First-principles data

[PBE+D3(BJ)] AlB₂N₃ [P3̄m1, #164]: volume = 10.8 Å³/atom
[GGA-PBE] In₃P₂As [I4̄m2, #119]: volume = 27.7 Å³/atom
[MACE-MPA-0 (machine-learned potential)] RuTiO₃ [R3c, #161]: volume = 10.4 Å³/atom
[r²SCAN+D3(BJ)] TaMo3S5Te3 [Pm], +0.8% uniaxial strain along [100]: volume = 21.0 Å³/atom
[PBE+U] V₃YSr₂O₉ [P1, #1]: volume = 12.2 Å³/atom
[EAM (force field)] AlNi₂Ag [F4̄3m, #216]: volume = 14.1 Å³/atom
[MACE-MPA-0 (machine-learned potential)] V₃Ta₂CN₄ [P3m1, #156]: volume = 9.8 Å³/atom
[GGA-PBEsol] Al₂Y [Fd3̄m, #227]: volume = 19.8 Å³/atom
[revPBE] SnSiO4 [Cmmm]: volume = 10.5 Å³/atom
[PW91] RuFe [Pm3̄m, #221]: volume = 12.9 Å³/atom
[GGA-PBEsol] HfSnC2O8 [I-4m2], at 1.5 GPa: volume = 9.2 Å³/atom
[r²SCAN] ordered Si₀.₅Ge₀.₄Sn₀.₁ [R3m, #160], 4 GPa: volume = 21.4 Å³/atom
[SevenNet-l3i5 (machine-learned potential)] ordered In₀.₅Al₀.₅Bi [P3m1, #156]: volume = 37.1 Å³/atom
[rigid-ion Morse (force field)] ordered Ge₀.₂₅Si₀.₇₅O₂ [C2/m, #12]: volume = 8.6 Å³/atom
[PET-MAD-S 1.6 (machine-learned potential)] Mg2Cu [P6222], -2% uniaxial strain along [1-100]: volume = 17.6 Å³/atom [experiment: unstrained Mg2Cu (Fddd): volume = 18.22 Å³/atom (diffraction)]
[PET-OMat-S (machine-learned potential)] PdCo₆ [C2/m, #12]: volume = 11.6 Å³/atom